{"formula": "HgCaF4", "sg": "P4/nmm", "case": "(2,2) superlattice", "xc": "r²SCAN", "cell volume per atom [A^3/atom]": 14}
{"formula": "ordered Al0.5In0.5Ni", "sg": "P6_3/mmc", "xc": "PBEsol", "cell volume per atom [A^3/atom]": 14}
{"formula": "Sc4O", "sg": "Pm-3m", "xc": "HSE06", "ΔEf [eV per atom]": -1.1}
{"formula": "HfYNO2", "sg": "I2_12_12_1", "xc": "PBEsol", "remark": "doubtful: two programs disagree under PBEsol", "highest phonon frequency at q = 0 for the cell used in the calculation [cm^-1]": 840.8}
{"formula": "VWS3Se", "sg": "P3m1", "case": "under biaxial strain of +0.5% in the (0001) plane", "xc": "MS2", "total magnetic moment per atom [μB/atom]": 0.2}
{"formula": "Al2GeS", "sg": "I-42d", "xc": "SG4", "θD from the mean sound velocity [K]": 383.2}
{"formula": "Sc7YSr4O16", "sg": "Pm", "case": "pressurized to 2 GPa", "xc": "PET-OMAD-S (machine-learned potential)", "cell volume per atom [A^3/atom]": 12}
{"formula": "ZnLiH3", "sg": "R-3c", "xc": "HSE06", "B0 [GPa]": 27}
{"formula": "15R-zinc sulphide", "experimental value": "a = 3.82, c = 46.8 Å (15R, hexagonal axes); ZnS (wurtzite 2H, P63mc): density = 4.09 g/cm³ (X-ray density)", "xc": "r²SCAN", "lattice parameter a [Å]": 3.807, "c-axis length [Å]": 46.80, "volumetric mass density [g cm⁻³]": 4.131, "mean nearest-neighbour distance [Å]": 2.334, "minimum distance from S to its nearest neighbors [Å]": 2.332, "largest S–ligand distance in the first coordination shell [Å]": 2.338}
{"formula": "Ga2Ti6C", "sg": "P4/mmm", "xc": "PET-MAD-S 1.6 (machine-learned potential)", "ΔEf [eV per atom]": -0.6}
{"formula": "LaPdGeO", "sg": "P4/nmm", "xc": "MACE-MPA-0 (machine-learned potential)", "remark": "doubtful: it relaxed to a cell whose proportions differ from the given one's by over 8%; without LO-TO splitting", "highest-frequency Γ mode without LO–TO splitting [cm^-1]": 371}
{"formula": "cadmium diphosphide", "sg": "P-3m1", "experimental value": "CdP2 (P43212): highest zone-centre phonon = 465.7 cm⁻¹ (single crystal, infrared reflectance)", "xc": "r²SCAN+rVV10", "remark": "without LO-TO splitting", "highest-frequency Γ mode without LO–TO splitting [cm^-1]": 543}
{"formula": "Rh3Nb2Mg", "sg": "P4/mmm", "xc": "r²SCAN+rVV10", "remark": "doubtful: the average over energy may be far from the value at the Fermi level itself, and can even change the other way", "N(E) within ~0.2 eV of EF [states/eV per atom]": 0.826}
{"formula": "Bi4O4TeS", "sg": "Cmmm", "xc": "HSE06", "lowest optical-branch frequency at the BZ center (negative for an imaginary mode) [cm^-1]": -59.65}
{"formula": "Ba6Se3Te2S", "sg": "C2/m", "xc": "MS2", "remark": "doubtful: it includes the strain energy of another functional's geometry", "ΔEf [eV per atom]": -2.1}
{"formula": "LiNa2SbS4", "sg": "P-42m", "xc": "PBEsol", "cell volume per atom [A^3/atom]": 36}
{"formula": "Sn2PbBeTe4", "sg": "P2/m", "xc": "vdW-DF-cx", "calculated VBM–CBM gap [eV]": 0.0}
{"formula": "Au2Pt4MnMgN2", "sg": "I4/mmm", "xc": "PBEsol", "remark": "not the ground state", "lowest optical-branch frequency at the BZ center (negative for an imaginary mode) [cm^-1]": 40.85}
{"formula": "CsKOsO4", "sg": "I-4", "xc": "LDA", "effective mass of electrons [m₀]": 3.04}
{"formula": "Y3TiN4", "sg": "Pm", "xc": "r²SCAN", "ΔEf [eV per atom]": -1.7}
{"formula": "SiGe3", "sg": "R3m", "case": "+3% biaxial strain in the (0001) plane", "xc": "rev-vdW-DF2", "energy relative to the unstrained structure [meV per atom]": 18.99, "average in-plane stress (tensile positive) [GPa]": 4.072}
{"formula": "chalcopyrite magnesium silicon phosphide", "case": "uniaxial ε_[110] = +2%, ε⊥ = 0", "xc": "PBEsol", "remark": "doubtful", "ε(0)": 12}
{"formula": "AlIn3As2Sb2", "sg": "P3m1", "xc": "PBEsol", "remark": "without LO-TO splitting", "highest-frequency Γ mode without LO–TO splitting [cm^-1]": 328}
{"formula": "TiCu4Te3S", "sg": "Cm", "xc": "PET-OMAD-S (machine-learned potential)", "ΔEf [eV per atom]": -0.3}
{"formula": "AlRu2Sc2", "sg": "Immm", "case": "under biaxial strain of -0.8% in the (001) plane", "xc": "PET-OMat-S (machine-learned potential)", "cell volume per atom [A^3/atom]": 18}
{"formula": "Hf4CN", "sg": "Cmmm", "xc": "HSE06", "ΔEf [eV per atom]": -1.0}
{"formula": "NbCr", "sg": "Pm-3m", "case": "lattice fixed to that of TiNb", "xc": "PBEsol", "calculated VBM–CBM gap [eV]": 0.0}
{"formula": "ordered Zn0.25Cd0.75Te", "sg": "P3m1", "xc": "TM", "directionally averaged hole effective mass (harmonic mean) [m₀]": 0.239}
{"formula": "BeInAlSe3S", "sg": "P1", "xc": "r²SCAN", "ΔEf [eV per atom]": -0.9}
{"formula": "WMgS4", "sg": "C2/c", "xc": "HSE06", "calculated smallest valence-to-conduction band gap at the same k-point [eV]": 1.389}
{"formula": "Zn3BeS4", "sg": "I-42m", "xc": "HSE06+BSE", "n(589 nm) with excitonic effects": 2.570}
{"formula": "HfCaN2", "sg": "I4_1/amd", "xc": "PET-OMat-S (machine-learned potential)", "lowest optical-branch frequency at the BZ center (negative for an imaginary mode) [cm^-1]": -205.4}